Computed values

We ran vdW-DF on Ca4AsSbO (I4mm, tetragonal) and found that its cell volume per atom is 25.4 Å³ per atom.
When PbSi3Ge4 (Pm, monoclinic) is calculated with PET-OMat-S (machine-learned potential), the cell volume per atom is 24.4 Å³ per atom.
When ordered Mg0.4Zn0.6O (I-4m2, tetragonal) ((001) biaxial strain, ε = -2%) is calculated with DFT (r2SCAN), the (001) out-of-plane strain is 2.880 %.
When MgZn3S2SeTe (Pm) is calculated with DFT (PBEsol), the direction-averaged hole mass mh (harmonic mean) is 0.425 mₑ, the GH is 23.55 GPa, the Hill-averaged Young's modulus is 62.46 GPa, the maximum zone-centre vibrational frequency of the computational cell is 375.6 cm^-1, the energy relative to the composition-weighted average of Zn4S2SeTe and Mg4S2SeTe in their Pm forms is 40.45 meV per atom and the Poisson's ratio (Hill) is 0.326.
We ran hybrid DFT (HSE06) on Si7C (Amm2, orthorhombic) (+1.12% [100]/[001] shear strain) and found that its frequency of the lowest Γ-point optical mode (negative values denote imaginary frequencies) is 97.81 cm^-1.
We ran PET-OMAD-S (machine-learned potential) on Mg2Y2AgAu3 (I4mm) and found that its bulk elastic modulus is 77 GPa.
We ran DFT (LDA) on Ge2BiSbSe5 (Cm, monoclinic) and found that its calculated Eg is 0.15 eV.
When 1T-HfTe2 (P-3m1) (at 1 GPa) is calculated with DFT (LDA) (remark: without LO-TO splitting), the maximum zone-center phonon frequency (no LO-TO splitting) is 190 cm^-1.
We ran DFT (PBEsol) on LaNaOSe (P4/nmm, tetragonal) (lattice parameters set to LaAgOSe values) (remark: without LO-TO splitting) and found that its maximum zone-center phonon frequency (no LO-TO splitting) is 470 cm^-1.
When ZrS2 (R-3m) is calculated with rVV10 (remark: doubtful), the lattice thermal conductivity in the c direction at 300 K is 2.407 W/mK. Experimentally, ZrS2 (P-3m1) has a thermal conductivity of 2.22 W/(m K).
When SrAl2Ga2S7 (P-1, triclinic) is calculated with DFT (PBEsol), the effective mass of electrons is 0.35 mₑ.
When Ru2ZrN (Cmmm, orthorhombic) is calculated with DFT (r2SCAN), the ΔEf is -0.27 eV atom⁻¹.
We ran DFT (PBEsol) on Cr2WNi9 (P-3m1) and found that its magnetic moment is 0.52 μB/atom.
We ran DFT (PBEsol) on In2O3 (Pnnm, orthorhombic) (remark: without LO-TO splitting) and found that its maximum zone-center phonon frequency (no LO-TO splitting) is 907 cm^-1. When In2O3 (cubic bixbyite, Ia-3) is measured, the highest zone-centre phonon is 628 cm⁻¹ (powder, 300 K, Raman scattering).
We ran rev-vdW-DF2 on Ta5W (P-3m1, trigonal) (pressurized to 16 GPa) and found that its density of states N(E) averaged over approximately EF ± 0.2 eV is 1.040 states/eV per atom.
When Ga2S2Te (Cc, monoclinic) is calculated with DFT (r2SCAN), the ε∞ (isotropic average) is 6.325 and the directionally averaged long-wavelength refractive index is 2.515.
We ran GFN1-xTB (tight binding) on InAl2PAs2 (I-4m2, tetragonal) and found that its frequency of the lowest Γ-point optical mode (negative values denote imaginary frequencies) is 24.91 cm^-1.
We ran MACE-MPA-0 (machine-learned potential) on Ba3Sc4O9 (R-3, rhombohedral) and found that its elastic tensor component C44 is 40.63 GPa, its Poisson's ratio (Hill) is 0.279, its polycrystalline longitudinal elastic wave velocity vl is 6.285 km/s, its polycrystalline transverse sound velocity is 3.479 km/s and its ΘD (elastic) is 469.5 K.
We ran rev-vdW-DF2 on Ti3Cu (I4/mmm, tetragonal) and found that its calculated Eg is 0.00 eV.
We ran PET-OMat-S+D3(BJ) (machine-learned potential) on hcp Ar (pressurized to 4 GPa) (remark: without LO-TO splitting) and found that its maximum zone-center phonon frequency (no LO-TO splitting) is 155 cm^-1.
We ran DFT (r2SCAN) on B2Al3P3Sb2 (R3m, rhombohedral) and found that its ΔEf is -0.09 eV atom⁻¹.
When AuInSn (F-43m, cubic) is calculated with PET-OMAD-S (machine-learned potential) (remark: without LO-TO splitting), the maximum zone-center phonon frequency (no LO-TO splitting) is 116 cm^-1.
We ran DFT (r2SCAN) on CuGe2Te3 (Imm2, orthorhombic) and found that its ΔEf is 0.01 eV atom⁻¹.
When ordered NaSn0.5Ge0.5Br3 (R3, rhombohedral) is calculated with PET-MAD-S 1.6 (machine-learned potential) (remark: doubtful: the cell's symmetry or starting geometry may have kept it from a lower structure; without LO-TO splitting), the maximum zone-center phonon frequency (no LO-TO splitting) is 161 cm^-1.
When HfGaS (P4/nmm, tetragonal) is calculated with PET-OMAD-S (machine-learned potential), the cell volume per atom is 16.9 Å³ per atom.
We ran rVV10 on MgAsSe3 (R-3, rhombohedral) and found that its elastic tensor component C44 is 8.86 GPa, its maximum zone-centre vibrational frequency of the computational cell is 277.3 cm^-1 and its Poisson's ratio (Hill) is 0.263.
We ran DFT (PBEsol) on ordered Cd0.5Zn1.5SiO4 (R-3m, rhombohedral) and found that its bulk elastic modulus is 192 GPa.
When LaRh2Li4 (I4/mmm, tetragonal) is calculated with DFT (PBEsol) (remark: without LO-TO splitting), the maximum zone-center phonon frequency (no LO-TO splitting) is 466 cm^-1.
When IrRhZnGa (F-43m, cubic) ((110) biaxial strain, ε = -1.5%) is calculated with MACE-MPA-0 (machine-learned potential), the cell volume per atom is 13.7 Å³ per atom.
When LaRhC2 (Amm2, orthorhombic) is calculated with DFT (PBEsol) (remark: doubtful: it relaxed to a cell whose proportions differ from the given one's by over 8%), the cell volume per atom is 14.6 Å³ per atom.
We ran DFT (LDA) on K2ScSbTe4 (P2/m, monoclinic) (remark: doubtful) and found that its direction-averaged hole mass mh (harmonic mean) is 0.543 mₑ.
We ran MACE-MPA-0 (machine-learned potential) on HfIrGe (P-6m2) and found that its bulk elastic modulus is 176 GPa.